First-principles data

At the PBE+U level, RbSrVO4 (P212121) shows a formation energy of -2.77 eV/atom.

At the PET-OMat-S (machine-learned potential) level, CrFeCo4Ge2 (R-3m) shows a shear modulus (Hill average) of 77.93 GPa, a Young's modulus (Hill average) of 204.5 GPa, an elastic constant C11 of 314.4 GPa, an elastic constant C12 of 128.9 GPa, an elastic constant C13 of 100.3 GPa and an elastic constant C33 of 346.4 GPa.

At the MACE-MPA-0 (machine-learned potential) level, rhombohedral RbLiBi2O6 (R3, #146) shows a lowest optical phonon at the zone centre (negative if imaginary) of 86.39 cm⁻¹.

According to PET-OMat-S (machine-learned potential), SnGeO4 (P21/c) (+1% biaxial strain in the (001) plane) has a volume of 11.3 Å³/atom.

According to PET-OMAD-S (machine-learned potential), CaCuP (P63/mmc) has a lowest optical phonon at the zone centre (negative if imaginary) of 100.6 cm⁻¹.

At the r2SCAN+rVV10 level, cubic BAs (F-43m) shows a hole mass (harmonic mean over directions) of 0.218 m_e.

According to vdW-DF, trigonal GeSc4Te7 (P-3m1, #164) has a computed smallest direct gap of 1.186 eV.

At the PBEsol level, a sheet of AlGa5Se6 (-0.75% biaxial strain in its plane) (remark: doubtful) shows an ionization potential of 5.82 eV.

According to r2SCAN, cubic zinc (I-43d, #220) has a computed band gap of 0.00 eV. In experiments on Zn (phase not stated), the band gap is 0 eV (a metal, no gap).

At the PBEsol level, tetragonal PZT 50/50 (I4mm, #107) (+0.8% uniaxial strain along [001]) shows a volume of 13.4 Å³/atom.

According to CHGNet 0.3.0 (machine-learned potential), cubic VGe3 (Pm-3n, #223) (-1.5% uniaxial strain along [111]) has an energy relative to the unstrained cell of -11.78 meV/atom and a uniaxial stress, positive in tension of 6.031 GPa.

According to PET-OMat-S (machine-learned potential), cubic strontium peroxide (Fm-3m, #225) (at 4 GPa) has a volume of 16.4 Å³/atom. In experiments on SrO2 (I4/mmm) at ambient pressure, the volume is 13.76 Å³/atom (diffraction).

According to PBE+U, hexagonal Cs3VF8 (P6_3mc, #186) has a magnetic moment of 0.00 μB/atom.

At the LDA level, tetragonal CoAgAl2 (P4/mmm, #123) (+1% uniaxial strain along [001]) shows a density of states within about 0.2 eV of the Fermi level of 0.478 states/eV per atom, a mean Fermi velocity of 4.524 10⁵ m/s, a spin polarisation near the Fermi level of -1.13 % and a largest spin moment on one atom of 0.311 μB.

According to PBE, 2H-copper aluminum oxide (P6_3/mmc, #194) (-1.2% biaxial strain in the (0001) plane) has a lowest optical phonon at the zone centre (negative if imaginary) of 76.21 cm⁻¹.

According to PBE, Pb2BiTaO6 (Pmm2) (at 1.5 GPa) has a computed smallest direct gap of 1.737 eV.